Simulation summary

MgZr2Mo (space group P4/mmm) was studied in PBEsol+SOC, where its density of states within about 0.2 eV of the Fermi level equals 0.976 states/eV per atom and its mean Fermi velocity equals 3.140 10⁵ m/s.
BaCu3O4 (space group Cmmm) (+1.5% uniaxial strain along [001]) was studied in HSE (remark: doubtful), where its calculated band gap equals 2.64 eV.
Within r²SCAN+rVV10, PbH3BCl5NSi (space group P2_1/m) is found to have a calculated band gap of 4.94 eV.
Within r²SCAN0, La2NiSe4 (space group Fmmm) (remark: doubtful: the k-points may have missed a band edge, or a crossing of bands) is found to have a calculated band gap of 2.45 eV.
Within HSE12, Ti2ZrRuN4 (space group P-6m2) (at 9 GPa) is found to have a density of states within about 0.2 eV of the Fermi level of 0.461 states/eV per atom.
strontium zinc oxide (space group R-3m) (-2% biaxial strain in the (10-10) plane) was studied in HSE, where its volume equals 18.6 Å³/atom. When unstrained SrZnO2 (Pnma) is measured, the volume is 13.90 Å³/atom (diffraction).
Within r²SCAN, TiNbInC (space group P-3m1) is found to have a formation energy of -0.70 eV/atom.
Within GGA-PBEsol, MnFeRhGe (space group F-43m) is found to have an elastic Debye temperature of 444.7 K.
Within PET-OMAD-S (machine-learned potential), Cu2Ge3 (space group P63/mmc) is found to have a formation energy of 0.05 eV/atom.
Within AM05, Ti2V2CN3 (space group Cmmm) (+3.6% uniaxial strain along [001], other dimensions held) is found to have a density of states within about 0.2 eV of the Fermi level of 0.496 states/eV per atom.
HgMn3Se3Te (space group P3m1) was studied in GGA-PBEsol (remark: not the ground state), where its bulk modulus equals 47 GPa.
Within r²SCAN, NiAuPd3Al (space group P-6m2) is found to have a density of 11.31 g/cm³, a mean distance to the nearest neighbour of 2.552 Å, a lattice constant a of 4.399 Å, a lattice constant c of 5.272 Å and a mean distance from the Al site to its 11 nearest neighbours of 2.725 Å.
NiZn2In (space group P6_3/mmc) was studied in PET-OMat-S (machine-learned potential), where its elastic constant C44 equals 31.63 GPa, its Poisson's ratio (Hill average) equals 0.337, its longitudinal speed of sound in a polycrystal equals 4.128 km/s, its transverse speed of sound in a polycrystal equals 2.050 km/s and its elastic Debye temperature equals 271.3 K.
Pb2RuTaO6 (space group P4/mmm) (-2% biaxial strain in the (110) plane) was studied in PBEsol+DMFT, where its largest lasting moment of a d shell in the paramagnet equals 0.540 μB, its largest instantaneous moment of a d shell equals 1.353 μB and its mass enhancement of the quasiparticles equals 1.808.
Within DFT-LDA, tantalum ditelluride (space group R3m) (at 6 GPa) is found to have a density of states within about 0.2 eV of the Fermi level of 0.849 states/eV per atom and a mean Fermi velocity of 2.719 10⁵ m/s.
TiMnAu6 (space group C2/m) was studied in DFT-LDA (remark: doubtful: it includes the strain energy of another functional's geometry), where its formation energy equals -0.10 eV/atom.
Cu2Mo2O7 (space group P-1) was studied in SevenNet-0 (machine-learned potential) (remark: without LO-TO splitting), where its highest zone-center phonon equals 869 cm-1.
Within r²SCAN0, B6NP4As (space group P3m1) (at 10 GPa) is found to have a calculated band gap of 1.93 eV.
Li3CoC4 (space group Immm) was studied in GGA-PBEsol, where its formation energy equals 0.19 eV/atom.
CoPt7Ge4 (space group Pm) (+3% biaxial strain in the (001) plane) was studied in optPBE-vdW, where its density of states within about 0.4 eV of the Fermi level equals 0.410 states/eV per atom.
Rh5Fe (space group P4/mmm) was studied in WC, where its density of states within about 0.4 eV of the Fermi level equals 1.340 states/eV per atom and its largest spin moment on one atom equals 2.421 μB.
Within DFT-LDA, titanium nitride bromide (space group R-3m) is found to have a calculated smallest direct gap of 1.066 eV.
Within r²SCAN+D3(BJ), bismuth tantalate (space group C2/m) is found to have a formation energy of -2.10 eV/atom.
Within GW (G0W0 from PBE), cubic perovskite strontium hafnate (started as Pmmm) is found to have a calculated smallest direct gap of 5.867 eV. In the lab, SrHfO3 (Pnma) shows a band gap of 6.1 eV (film, spectroscopic ellipsometry).